Within PBE, cubic SrTiO3 [Pm-3m] (-1% biaxial strain in the (001) plane) is found to have a cell volume per atom of 12.1 A^3/atom. In the lab, unstrained SrTiO3 (Pm-3m) shows a volume of 11.91 Å³/atom (diffraction).